DFT results

When Cd2Zn2S3Se [P3m1] (+3.6% uniaxial strain along [1-100]) is calculated with PBEsol, the conduction-band effective mass is 0.12 m_0.
We ran MACE-MPA-0 (machine-learned potential) on B2 AlRu and found that its isotropic shear modulus μ (Hill approximation) is 120.6 GPa, its VRH Young's modulus is 298.6 GPa, its elastic constant C11 is 354.8 GPa, its elastic constant C12 is 107.8 GPa and its elastic constant C44 is 118.7 GPa. Experiment gives it a shear modulus of 106 GPa (polycrystal, experimental column of Table 8) and a Young's modulus of 267 GPa.